Calculated properties

La2Br3Cl3 in P-6 (3 + 3 superlattice) was studied in r2SCAN, where its average volume per atom equals 29.3 Å³/atom.
Within SevenNet-0 (machine-learned potential), Be₄CuCd in F4̄3m is found to have an average volume per atom of 10.5 Å³/atom.
ZnCdHg₄S₂Te₄ in P3m1 (2/2 superlattice) was studied in PBE, where its average volume per atom equals 32.0 Å³/atom.
Within PET-MAD-S 1.6+D3(BJ) (machine-learned potential), CsCl-type RbBr is found to have an average volume per atom of 34.2 Å³/atom. Experiment gives RbBr (Fm-3m) a volume of 40.65 Å³/atom (diffraction).
Within PBE, Fe₂CoNi₂ in Cm is found to have an average volume per atom of 11.3 Å³/atom.
TiAu in P6̄m2 (3/3 superlattice) was studied in EAM (force field), where its average volume per atom equals 17.6 Å³/atom. Measurements on TiAu (Pm-3m) find a volume of 17.23 Å³/atom (diffraction).
Within PBEsol, TiSe in Pnma is found to have an average volume per atom of 16.8 Å³/atom. As measured, it has a volume of 17.56 Å³/atom (diffraction).
Within SevenNet-l3i5 (machine-learned potential), CsLuSeS in P2/m (1 + 1 superlattice) is found to have an average volume per atom of 30.1 Å³/atom.
ordered Ru₂ZnSn₀.₅Ge₀.₅ in P4/mmm (2/2 superlattice) was studied in PET-OMat-S (machine-learned potential), where its average volume per atom equals 14.6 Å³/atom.
TiWO₄ in Cmmm (1/1 superlattice) was studied in PBE+D3(BJ)-ATM, where its average volume per atom equals 10.9 Å³/atom.
MnFeNi in I4mm was studied in PET-OMat-S (machine-learned potential) (remark: not the ground state), where its average volume per atom equals 11.3 Å³/atom.
awaruite (Ni₃Fe) was studied in PBE, where its average volume per atom equals 11.1 Å³/atom. In the lab, it shows a volume of 11.14 Å³/atom (diffraction).